[rev-vdW-DF2] Hf3FeCo2Pt6 [C2/m]: density of states within about 0.4 eV of the Fermi level = 0.630 states/eV per atom, spin polarisation near the Fermi level = -68.20 %, largest spin moment on one atom = 2.211 μB
[revPBE0+SOC] InGa6As7 [R3m, #160], on the lattice of InGa6P7: computed band gap = 2.07 eV
[HSE03] KAlF2Cl2 [P4/mmm]: computed smallest direct gap = 6.601 eV, hole mass (harmonic mean over directions) = 1.419 m_e
[HSEsol] wolframite-type magnesium tungstate, +2.25% shear strain between [100] and [010]: computed smallest direct gap = 4.882 eV; vs measured: unstrained MgWO4 (P2/c): band gap = 4.95 eV (77 K, excitation threshold of thermally stimulated luminescence)
[TASK] NaIrS2 [P-3m1, #164]: hole mass (harmonic mean over directions) = 0.885 m_e
[r2SCAN+D3(BJ)] Bi2S2Te [C2/m], -1.5% uniaxial strain along [100]: energy relative to the unstrained cell = 1.200 meV/atom, uniaxial stress, positive in tension = -0.875 GPa
[HSE12s] Nb2V3Al [R-3m, #166], -1.2% biaxial strain in the (11-20) plane: density of states within about 0.2 eV of the Fermi level = 0.798 states/eV per atom, energy relative to the unstrained cell = 3.394 meV/atom, mean in-plane stress, positive in tension = -3.349 GPa
[r²SCAN] Rh2Cu3 [R-3m, #166], +1% biaxial strain in the (0001) plane: strain normal to the (0001) plane = -0.762 %
[r²SCAN] EuY2O4I [P4/mmm, #123], on the lattice of EuSb2O4I: computed band gap = 0.71 eV
[GGA-PBEsol] HfZrSi4C6 [Cm]: energy of formation = -0.07 eV/atom
[GGA-PBEsol] Ti3NbAl2Ru6 [C2/m, #12]: bulk modulus = 235 GPa
[TPSS] AlBAs2 [R3m, #160], -1% biaxial strain in the (0001) plane: volume = 18.3 Å³/atom
[EAM (force field)] L12 Pt3Mg: volume = 15.6 Å³/atom; vs measured: Pt3Mg (P4/mmm): volume = 14.00 Å³/atom (diffraction)
[r²SCAN] In4AlN2Sb3 [R3m], on the lattice of In4AlN2As3 (remark: doubtful): density of states within about 0.2 eV of the Fermi level = 0.157 states/eV per atom
[GGA-PBEsol] ScIn2Te2S2 [Cm, #8]: density of states within about 0.4 eV of the Fermi level = 0.350 states/eV per atom, highest zone-centre vibration of the computed cell = 264.8 cm⁻¹, energy of mixing from Sc3Te2S2 and In3Te2S2 in the C2/m structure = 48.18 meV/atom
[PBEsol on HSE06 bands with spin–orbit coupling] InAl2BN4 [P-42m, #111], +2% biaxial strain in the (001) plane: electron mobility at 300 K (mean over directions) = 754.1 cm²/(V s), electron mobility at 300 K (in the strained plane, on average) = 849.6 cm²/(V s), electron mobility at 300 K (normal to the strained plane) = 563.1 cm²/(V s), hole mobility at 300 K (mean over directions) = 199.9 cm²/(V s), hole mobility at 300 K (in the strained plane, on average) = 121.0 cm²/(V s), hole mobility at 300 K (normal to the strained plane) = 357.8 cm²/(V s)
[r²SCAN] AuPd [Pmmn], on the lattice of AuCu: mean distance to the nearest neighbour = 2.666 Å, mean distance from the Pd site to its 11 nearest neighbours = 2.717 Å
[GGA-PBEsol] Ni2AgAl3 [P4/mmm, #123]: bulk modulus = 144 GPa
[r²SCAN] HfPtNiGa [F-43m, #216]: density = 13.68 g/cm³, mean distance to the nearest neighbour = 2.705 Å, lattice constant a = 6.247 Å, mean distance from the Ga site to its 8 nearest neighbours = 2.705 Å
[r2SCAN+SOC] RbTlI2 [R3m, #160]: hole mass (harmonic mean over directions) = 1.859 m_e
[HSE] sodium metaborate [Cmc21, #36], -3% uniaxial strain along [010]: computed band gap = 5.79 eV
[PET-OMat-S (machine-learned potential)] anhydrite (CaSO4) [Cmcm]: volume = 13.2 Å³/atom; vs measured: volume = 12.73 Å³/atom (diffraction)
[DD-RSH-CAM+SOC] Ca4N2ClI [R-3m], +2.4% biaxial strain in the (11-20) plane: computed band gap = 3.49 eV
[r2SCAN+D3(BJ)] gamma-TiCu [P4/nmm, #129], -3% biaxial strain in the (110) plane: density of states within about 0.2 eV of the Fermi level = 0.524 states/eV per atom, mean Fermi velocity = 4.265 10⁵ m/s, energy relative to the unstrained cell = 25.53 meV/atom, mean in-plane stress, positive in tension = -10.79 GPa